Simulation summary

According to r2SCAN+D3(BJ), Sb4Se3Te3 [P-1] has a lattice constant a of 4.156 Å, a lattice constant b of 7.126 Å and a lattice constant c of 10.31 Å. At the HSE06@PBE level, a (100)-oriented surface of Cd2ZnSe3 [I-4m2] (4.3 Å film) shows a calculated band gap of 2.76 eV. In experiments on bulk Cd2ZnSe3 (alloy, P63mc), the band gap is 1.99 eV (295 K, photoluminescence). According to PBEsol, a neutral Mo vacancy defect (6-fold site) in Mo3B2 [P4/mbm] (30-atom cell, Mo-rich) (remark: doubtful: it includes the strain energy of another functional's geometry) has a formation energy of 3.10 eV. At the optB88-vdW level, a (100)-oriented surface of Nb2AsP [Imm2] (8.4 Å film) shows a work function of 4.87 eV. At the PBE level, a neutral N vacancy defect (site 2 of 8) in In3Al5N8 [Pm] (32-atom cell) shows a calculated widest gap near the Fermi level of 1.981 eV and a calculated gap between filled and empty levels of 0.000 eV. According to LDA, an isolated sheet of rhombohedral Bi2Se3 [R-3m] (3 layers) has an ionization potential of 5.84 eV. According to HSE06@PBE, a (110)-oriented surface of Rb2ClI [P4/mmm] (5.8 Å film) has a calculated smallest direct gap of 4.659 eV. According to PBEsol, a (100)-oriented surface of InAl6 [C2/m] (4.7 Å film) has a density of states within about 0.2 eV of the Fermi level of 0.439 states/eV per atom. According to PBE+D3(BJ), Cs4SnPbCl12 [P4/mmm] (remark: doubtful: it includes the strain energy of another functional's geometry) has a formation energy of -1.59 eV/atom. According to PBE, a (001)-oriented surface of rutile-type RuO2 (4.7 Å film) has a density of states within about 0.2 eV of the Fermi level of 0.726 states/eV per atom. At the PBEsol level, a (100)-oriented surface of ZrGa3 [I4/mmm] (3.9 Å film) shows a density of states within about 0.2 eV of the Fermi level of 0.731 states/eV per atom. According to PET-OMAD-S (machine-learned potential), InGaAl3As5 [Imm2] (remark: without LO-TO splitting) has a highest zone-center phonon of 374 cm-1. According to r2SCAN+D4, Ga2TeSe [P-6m2] has an elastic constant C33 of 29.15 GPa and an elastic constant C44 of 7.87 GPa. According to PBEsol, Sn6Ge8Si3C3 [Pm] has a mean distance from Si to its 4 nearest neighbours of 2.521 Å and a mean distance from C to its 4 nearest neighbours of 2.227 Å. At the PBE+D3(BJ) level, a sheet of TaWS4 [Cm] (2 layers) shows a mean distance to the nearest neighbour of 2.424 Å, a height between the outermost atoms of 9.094 Å and a mean spacing of the layers of 5.942 Å. According to optB88-vdW, a (001)-oriented surface of WTiO4 [P21/c] (7.5 Å film) (remark: doubtful: it includes the strain energy of another functional's geometry) has a surface energy of 1.51 J/m2. At the PBEsol level, hübnerite (MnWO4) (remark: doubtful) shows a calculated band gap of 0.45 eV. According to PBE, a neutral Hf vacancy defect in HfZr2TiN4 [R3m] (32-atom cell, from the pure elements) (remark: doubtful: it includes the strain energy of another functional's geometry) has a formation energy of 2.67 eV. At the PBE+D3(BJ) level, a sheet of Janus PtSSe [P3m1] (2 layers) shows a cleavage energy of 0.71 J/m2. According to HSE06@PBE, a sheet of 2H-MoTe2 [P63/mmc] (1 layer) has an ionization potential of 4.97 eV. As measured, MoTe2 (P63/mmc) has an ionisation energy of 4.9 eV ((0001) face, photoemission). According to HSE06@PBE, the (111) surface of Mg2OsH6 [Fm-3m] (7.6 Å film) has a calculated smallest direct gap of 4.454 eV. According to PBEsol+D3, a (100)-oriented surface of SrCdGeTe4 [P-42m] (4.2 Å film) (remark: doubtful: it includes the strain energy of another functional's geometry) has a surface energy of 0.39 J/m2. At the PBEsol level, a (100)-oriented surface of GaAl [C2/m] (14.2 Å film) shows a surface energy of 0.70 J/m2. At the PBEsol level, Ni substituting for Co (next to 9 Co and 3 Pd) in Co5Pd [R32] (1 in 20) shows a substitution energy of -0.07 eV.